How well do first-principles methods describe ScPdGe (P-62m)?

### Band gap
| source | value | notes |
|---|---|---|
| HSE03 | 0.00 eV | calculated |
| HSE | 0.00 eV | calculated |
| r²SCAN | 0.00 eV | calculated |
| AM05 | 0.00 eV | calculated |
| GGA-PBEsol | 0.00 eV | calculated |
| GGA-PBE | 0.00 eV | calculated |
| r2SCAN+rVV10 | 0.00 eV | calculated |
| MS-PBEl | 0.00 eV | calculated |
| lab | 0 eV | a metal, no gap |